crystal & space group & system & theory & remark & result & lab value \\
\hline
F2V & P42/mnm & (001)-plane biaxial strain: -0.5% & DFT-PBE & - & theoretical bandgap 0.8 eV & - \\
GeAs2S2Te2 & Imm2 & at 4 GPa & DFT-r2SCAN & - & longest Ge–X distance (X = first-shell neighbor) 2.225 angstrom; volumetric strain -7.984 % & - \\
AlInSb2 & Cm & -1% uniaxial strain parallel to [010] & DFT-PBEsol & - & DOS near EF (about ±0.4 eV) 0.517 states/eV per atom; total energy per atom referenced to zero strain 0.365 meV atom⁻¹; stress along the uniaxial loading direction (positive for tension) -0.441 GPa & - \\
MnPtAs & F-43m & - & DFT-PBE & - & vL (polycrystal) 3.818 km s⁻¹; transverse elastic wave velocity in the polycrystal 1.343 km s⁻¹; ΘD (elastic) 173.1 K & - \\
MnP-type FeP & - & - & vdW-DF-C09 & - & largest local spin magnetic moment μ_spin 0.554 Bohr magnetons & ordered moment = 0.46 μB (MnP-type orthorhombic, helimagnetic, for Fe, neutron diffraction) \\
MoNbO8V2 & Cmmm & - & MS2 & doubtful: it includes the strain energy of another functional's geometry & ΔEf -2.5 eV atom⁻¹ & - \\
FeIr3Ni2 & P3m1 & - & PET-OMat-S (machine-learned potential) & - & lowest ω_opt(Γ) (< 0 if imaginary) 59.65 cm-1 & - \\
Laves phase Bi2K & - & (001)-plane biaxial strain: +2.4% & DFT-r2SCAN & doubtful: the k-mesh, or the interpolation on it, may be too coarse & volume 37 Å3/atom & - \\
Bi2GaO6Sc & R3 & - & MACE-MPA-0 (machine-learned potential) & - & volume 13 Å3/atom & - \\
Ge3N8Si3 & Cc & (010)-plane biaxial strain: +3% & r2SCAN+D3(BJ)-ATM & - & theoretical bandgap 3.3 eV & - \\
NbNiSi & F-43m & - & DFT-PBE & - & lowest ω_opt(Γ) (< 0 if imaginary) 251.0 cm-1 & - \\
Al3N5Y2 & Immm & - & DFT-PBEsol & - & lowest ω_opt(Γ) (< 0 if imaginary) -247.3 cm-1 & - \\
AsGa2N & R3m & +0.75% uniaxial strain parallel to [1-100] & DFT-PBEsol & - & DOS near EF (about ±0.2 eV) 0.135 states/eV per atom & - \\
NiAs-type STi & - & - & DFT-PBEsol & - & DOS near EF (about ±0.2 eV) 0.548 states/eV per atom; mean Fermi speed 2.666 10⁵ m/s; total energy with respect to the R-3m structure -101.2 meV atom⁻¹ & - \\
TlGaSeTe & P-6m2 & - & PBE+D3 & - & volume 32 Å3/atom & - \\
TiNi5 & F-43m & - & DFT-PBEsol & - & ΔEf -0.2 eV atom⁻¹ & - \\
N6Sc5Zr & C2/m & - & PET-OMat-S (machine-learned potential) & - & lowest ω_opt(Γ) (< 0 if imaginary) 197.8 cm-1 & - \\
LiO2Sc & I41/amd & - & SevenNet-0+D3(BJ) (machine-learned potential) & - & ΔEf -3.1 eV atom⁻¹ & - \\
AlN4Sc2Y & Pm & - & PET-OMAD-S (machine-learned potential) & - & bulk elastic modulus 145 GPa & - \\
GeHf4O16SiSn2 & P-4m2 & - & DFT-r2SCAN & - & volume 12 Å3/atom & - \\
O6Pb2TiZr & I4mm & - & SevenNet-l3i5 (machine-learned potential) & - & volume 14 Å3/atom & - \\
AlCoNiRe & P4mm & - & DFT-PBE & - & DOS near EF (about ±0.2 eV) 0.777 states/eV per atom; mean Fermi speed 2.675 10⁵ m/s & - \\
Al3AsPSb & P3m1 & - & PET-MAD-S 1.6 (machine-learned potential) & - & volume 24 Å3/atom & - \\
rock-salt NY & - & - & PET-MAD-S 1.6 (machine-learned potential) & - & volume 15 Å3/atom & volume = 14.50 Å³/atom (diffraction) \\